DFT results

At the hybrid DFT (HSE06) level, ScAl2CON (R3m) shows a calculated least direct gap of 3.35 eV. At the hybrid DFT (HSE06) level, Sr₃PN (Pm3̄m) shows a calculated least direct gap of 1.33 eV. At the hybrid DFT (HSE06) level, orthorhombic LaScO3 (Pnma) shows a calculated least direct gap of 5.85 eV. Experimentally, it has a band gap of 6.0 eV (onset of optical conductivity). According to hybrid DFT (HSE06), Sb₂SiTe₄ (R3̄m) has a calculated least direct gap of 0.44 eV. According to r²SCAN+rVV10, Sc₃AsSe₃ (I4₁32) (nonmagnetic calculation) has a calculated least direct gap of 0.18 eV. According to DFT (r2SCAN), MgIn2O4 (Imma) has a calculated least direct gap of 2.01 eV. According to hybrid DFT (HSE06), ordered ZnSe₀.₅S₀.₅ (P4̄m2) has a calculated least direct gap of 2.76 eV and a calculated band gap with spin-orbit coupling of 2.66 eV. At the hybrid DFT (HSE06) level, Ca₄MgO₅ (C2/m) shows a calculated least direct gap of 6.00 eV. At the r²SCAN+U level, Li₃CrO₄ (lithium chromate(V)) (P2₁2₁2₁) shows a calculated least direct gap of 0.61 eV. According to hybrid DFT (HSE06), Ge₃TeSe₂ (P3m1) has a calculated least direct gap of 0.80 eV and a calculated band gap with spin-orbit coupling of 0.69 eV. According to hybrid DFT (HSE06), Ga2MoO6 (P42/mnm) has a calculated least direct gap of 2.00 eV. At the hybrid DFT (HSE06) level, ordered In₀.₅Ga₀.₅As₀.₅P₀.₅ (R3m) shows a calculated least direct gap of 1.12 eV and a calculated band gap with spin-orbit coupling of 1.04 eV. According to hybrid DFT (HSE06), Li₃Mg₅PbBi₃ (R3m) has a calculated least direct gap of 0.62 eV and a calculated band gap with spin-orbit coupling of 0.12 eV. According to hybrid DFT (HSE06), Cr₂Ta₂O₁₁ (R3̄m) has a calculated least direct gap of 3.27 eV, a density of 4.42 g/cm³ and an energy above competing phases of 73 meV/atom. According to hybrid DFT (HSE06), Ba₂Sb₂O₇ (Imma) has a calculated least direct gap of 3.28 eV. According to hybrid DFT (HSE06), CdSc₂O₄ (Fd3̄m) has a calculated least direct gap of 4.49 eV and a calculated band gap with spin-orbit coupling of 4.48 eV.